GaAl2N3 in I4/mmm, +1% uniaxial strain along [100] / PET-OMat-S (machine-learned potential) / volume per atom 8.9 A^3/atom
rock-salt SrTe / GGA-PBEsol / volume per atom 36.2 A^3/atom
B2 WMo in Pm-3m / PET-OMat-S (machine-learned potential) / volume per atom 16.0 A^3/atom
IrRu3 in P-6m2, #187 / GGA-PBEsol / volume per atom 13.5 A^3/atom
LaBi2O4Cl in P4/mmm / GGA-PBEsol / volume per atom 17.4 A^3/atom
C15 Pt2Ca in Fd-3m, #227 / PET-OMat-S (machine-learned potential) / volume per atom 19.1 A^3/atom
zinc-blende InP in F-43m, at 6 GPa / GGA-PBEsol / volume per atom 23.6 A^3/atom; vs measured: InP (F-43m) at ambient pressure: volume = 25.03 Å³/atom (diffraction)
hawleyite (CdS) / GGA-PBEsol / volume per atom 24.8 A^3/atom; vs measured: volume = 24.81 Å³/atom (diffraction)
ScInN2 in R-3m / r²SCAN / volume per atom 12.1 A^3/atom
B2NP in P3m1 / GFN1-xTB (tight binding) / volume per atom 9.0 A^3/atom
B2 PdCu in Pm-3m / GGA-PBE / volume per atom 13.7 A^3/atom; vs measured: volume = 13.34 Å³/atom (diffraction)
Nb2CAs MAX phase in P63/mmc, #194 / GGA-PBE / volume per atom 14.4 A^3/atom